Calculated properties

At the the study of a defect (r²SCAN+rVV10, against HSE06's band edges) level, Ru on Te's site in In2TeSe4 [I4/m] shows a defect's formation energy in mid-gap, under the growth that favours it of 2.96 eV.

At the DFT (r2SCAN) level, CrCoGa2 [Fm-3m] shows a largest atomic moment of 3.09 μB, a magnetisation of 0.72 T, a size of the spin polarisation at Fermi level of 37 % and a lead of parallel spins over the best other order of 141 meV per magnetic atom.

According to DFT (r2SCAN), Sc5Hf5Si6 [Amm2] has an elongation of the equilibrium shape of 1.03, a flatness of the equilibrium shape of 1.078, a mean surface energy of the equilibrium shape of 1.78 J/m², a formation energy of a 5 nm particle of -0.497 eV per atom and a sphericity of the equilibrium shape of 0.95.

According to hybrid DFT (HSE06), Sr₆VO₈ [Fm-3m, #225] has a calculated band gap of 3.03 eV.

According to DFT (r2SCAN), ZrNbN [P4/nmm] has a density of 7.58 g/cm³, an energy above competing phases of 42 meV/atom, a cohesive energy of 6.90 eV/atom and a states at Fermi level of 0.46 per eV per atom.

At the DFT (r2SCAN) level, SrSiN₂ [P2₁/c, #14] shows a density of 4.33 g/cm³, an energy above competing phases of -89 meV/atom and a cohesive energy of 5.39 eV/atom.

At the r²SCAN+rVV10 level, Pd2BiTe [P-6m2] shows a bulk modulus of 109 GPa, a shear modulus of 27 GPa and a Young's modulus of 76 GPa.

At the DFT (r2SCAN) level, Ir₂Cu [P-3m1, #164] shows a density of 18.38 g/cm³, an energy above competing phases of 63 meV/atom, a cohesive energy of 5.98 eV/atom and a states at Fermi level of 0.69 per eV per atom.

According to DFT (r2SCAN), the (11-20) surface plane of Cu₃Al₂ [R-3m, #166] has a surface energy of 1.32 J/m².

According to r²SCAN+rVV10, Ag₂HgSiSe₄ [Pmn2₁, #31] (elements: metals) has an energy of the cheapest swap of two unlike atoms of 0.08 eV.

According to DFT (r2SCAN), Ba₄Ag₄Ge₂Te₉ [Pbam, #55] (remark: another defect is cheaper) has an energy of the cheapest swap of two unlike atoms of 1.89 eV.

At the DFT-LDA level, the (0001) surface plane of Bi₂InTe₄ [R-3m, #166] shows a work function of 4.89 eV.

According to DFT (r2SCAN), Cu₄Be [I4/mmm, #139] has a formation energy of -0.03 eV per atom.

According to DFT (r2SCAN), Zr₃Al [Pm-3m, #221] has a volume of 21.0 Å³ per atom. As measured, it has a volume of 21.18 Å³/atom (diffraction).

At the r²SCAN+rVV10 level, a neutral Te vacancy in TeSe [P1] (Te-rich) shows a formation energy of 1.25 eV.

According to DFT (r2SCAN), AlTaO4 [Pbcn] has an electron self-trapping energy of 0.25 eV and a depth of the self-trapped electron's level of 0.91 eV.

According to DD-r²SCANH with spin-orbit coupling, Ra₃SiO₅ [I4/mcm, #140] has an excess of the least direct gap over the band gap by DD-r2SCANH of 0.00 eV.

According to DFT (r2SCAN), SnNb₁₆V₁₅O₈₀ [Cm, #8] has a formation energy of -2.66 eV per atom.

At the DFT (r2SCAN) level, AuPS [Pnma, #62] shows a magnetic moment of 0.00 μB per atom.

At the DFT (r2SCAN) level, FeAl₄ [Im-3m, #229] shows a volume of 17.4 Å³ per atom.

At the r²SCAN+rVV10 level, BaSbTe₃ [P2₁2₁2₁, #19] shows a magnetic moment of 0.00 μB per atom.

According to DFT (r2SCAN), Zr₂Ni₁₂P₇ [P-6, #174] has a formation energy of -0.78 eV per atom.

According to DFT (r2SCAN), the (001) surface plane of TiPdCu₂ [Pmmn, #59] has a surface energy of 1.87 J/m².

According to DFT (r2SCAN), the (111) surface plane of NiIrSi [F-43m, #216] (non-spin-polarized) has a surface energy of 2.08 J/m².

According to hybrid DFT (HSE06), ordered ZnSe₀.₅S₀.₅ [P3m1, #156] has a calculated least direct gap of 2.71 eV and a calculated band gap with spin-orbit coupling of 2.59 eV.

According to r²SCAN+rVV10, the (110) surface plane of Ag₂HgSiTeS₃ [Cm, #8] has a surface energy of 0.43 J/m².

At the r²SCAN+rVV10 level, La₃Sb₂P [P-3m1, #164] (non-spin-polarized) shows a volume of 32.3 Å³ per atom.

At the DFT (r2SCAN) level, the (310) surface plane of Mn₃SnC [Pm-3m, #221] shows a surface energy of 1.47 J/m².

According to r²SCAN+rVV10, Ca₃C₃Cl₂ [Cmcm, #63] has a formation energy of -1.29 eV per atom.

At the r²SCAN+rVV10 level, Li₂ZrS₃ [C2/m, #12] shows an electrons' distance to the next band at their edge of 0.69 eV, a holes' least distance to the next band, among the states near their edge of 0.00 eV, a hole mass in the lightest direction of 0.66 mₑ, a hole mass in the heaviest direction of 1.15 mₑ, a distance from the holes' edge to the other spin's of 0.00 eV and a holes' distance to the next band at their edge of 0.01 eV.

At the DFT (r2SCAN) level, Zr₆ON₅ [P6₃/mcm, #193] shows a magnetic moment of 0.00 μB per atom.

At the PBE0 level, Ca₂AlO₃Cl [P4/nmm, #129] shows a volume of 14.3 Å³ per atom.